Simulation summary

When P_N in orthorhombic LaZrNO2 (space group No. 62) (1-in-8 replacement) is calculated with HSE06, the computed widest DOS gap near the Fermi level EF is 2.577 eV and the computed energy gap between occupied and unoccupied states is 2.577 eV. When undoped LaZrNO2 (Pnma) is measured, the band gap is 2.8 eV.
When a (010)-oriented orthorhombic ZrTi2WN2 surface (space group No. 38) (film thickness 13.8 Å) is calculated with PBEsol, the work function φ is 3.59 eV.
We ran LDA on Ga_Hg (site 2 of 2) in monoclinic Hg3Zn2Te5 (space group No. 5) (1-in-9 replacement) (remark: doubtful: it includes the strain energy of another functional's geometry) and found that its substitution energy E_sub is 0.41 eV.
When Vac_C^× in tetragonal Ti3Nb2CN4 (space group No. 107) (50-atom cell, μi = μi(pure element)) is calculated with r2SCAN+SOC (remark: doubtful: it includes the strain energy of another functional's geometry), the formation enthalpy is 0.45 eV.
We ran LDA on Sb_W in hexagonal NbW3CN3 (space group No. 187) (1-in-9 replacement) (remark: doubtful: it includes the strain energy of another functional's geometry) and found that its substitution energy E_sub is 4.76 eV.
We ran MS0 on a neutral B interstitial in Sr2H3B5O11 (space group C2) (42-atom cell) and found that its net magnetic moment of the simulation cell (spin only) is 1 μB and its maximum spin magnetic moment on a single atom is 0.307 μB.
When the (100) surface of Hf2PdSi2 (space group C2/m) (13.4 Å film) is calculated with PBEsol, the work function φ is 4.23 eV.
We ran SevenNet-l3i5 (machine-learned potential) on orthorhombic As4Se3O4 (space group No. 38) (remark: doubtful: it relaxed to a cell whose proportions differ from the given one's by over 8%) and found that its highest phonon frequency at q = 0 for the cell used in the calculation is 523.2 1/cm.
When cubic LaYAgZn (space group No. 216) is calculated with r²SCAN, the volume per atom is 25.4 A^3/atom.
We ran PBEsol on the (100) surface of Ba2InO3Cl (space group P4/nmm) (4.2 Å film) and found that its computed bandgap is 1.96 eV.
When Ge_Al (4-fold site) in orthorhombic La2ScPt4Al3 (space group No. 21) (1-in-9 replacement) is calculated with PBEsol, the near-Fermi-level density of states (DOS, window half-width ≈ 0.4 eV) is 0.711 states/eV per atom.
When Mo_As in triclinic Cu3As2O8 (space group No. 2) (1-in-4 replacement) is calculated with HSE06 (remark: not the ground state; doubtful), the computed widest DOS gap near the Fermi level EF is 1.323 eV.
We ran r²SCAN on Ni_Pt in cubic V7Pt (space group No. 229) (1-in-4 replacement) and found that its substitution energy E_sub is 1.61 eV.
We ran HSE06 on LaYSb (space group P4/nmm) and found that its computed bandgap is 0.00 eV.
We ran r²SCAN on Na4Al3GaP4H4 (space group Cm) and found that its me* is 0.38 m_0.
We ran PBEsol on lacunar spinel V4GaSe8 (space group F-43m) and found that its net magnetization is 0.38 μB per atom. Experiment gives V4GaSe8 (rhombohedral lacunar spinel, R3m) a saturation moment per atom of 0.06462 μB (single crystal, in a saturating field, SQUID magnetometry).
We ran r2SCAN0 on Ra_K (site 2 of 2) in rhombohedral K2NaSbCl6 (space group No. 146) (1-in-8 replacement) (remark: doubtful: the k-mesh, or the interpolation on it, may be too coarse) and found that its computed energy gap between occupied and unoccupied states is 0.469 eV.
When a (10-10)-oriented hexagonal Ca3NiAl3Si2 surface (space group No. 189) (film thickness 11.8 Å) is calculated with r²SCAN, the near-Fermi-level density of states (DOS, window half-width ≈ 0.2 eV) is 0.575 states/eV per atom.
When tetragonal NbPd (space group No. 123) is calculated with PBEsol, the volume per atom is 15.7 A^3/atom.
We ran SevenNet-l3i5 (machine-learned potential) on S_Se (3-fold site) in rhombohedral Pt4CuSe8 (space group No. 166) (1-in-16 replacement) and found that its substitution energy E_sub is 0.03 eV.
We ran r2SCAN+rVV10 on orthorhombic Fe2Pd6Au (space group No. 69) and found that its near-Fermi-level density of states (DOS, window half-width ≈ 0.4 eV) is 0.642 states/eV per atom, its spin polarization around the Fermi energy is -53.02 % and its maximum spin magnetic moment on a single atom is 3.487 μB.
When a (100)-oriented tetragonal TlInF3 surface (space group No. 139) (film thickness 6.5 Å) is calculated with HSE06, the ionisation energy is 5.75 eV.
When As_Ge (5-fold site) in orthorhombic ThIr2Ge2 (space group No. 67) (1-in-12 replacement) is calculated with MACE-MPA-0 (machine-learned potential), the substitution energy E_sub is 0.06 eV.
When a slab model of the (010) surface of Ca2AlSi (about 11 Å thick, orientation given in the ordered crystal's axes, with zirconium in place of the outermost calcium) is calculated with HISS, the computed bandgap is 0.00 eV.